Simulation summary

formula  symmetry  theory  Hill-averaged shear modulus G$_{H}$ [GPa]  VRH-averaged elastic modulus E [GPa]  elastic tensor component C$_{11}$ [GPa]  elastic tensor component C$_{12}$ [GPa]  elastic tensor component C$_{44}$ [GPa]  ν$_{VRH}$  experimental value
B2 AlRu  Pm$\bar{3}$m, #221  SevenNet-l3i5 (machine-learned potential)  64.58  175.6  329.3  147.6  51.26  0.359  shear modulus = 106 GPa (polycrystal, experimental column of Table 8), Young's modulus = 267 GPa, Poisson's ratio = 0.28 (polycrystal, experimental column of Table 8)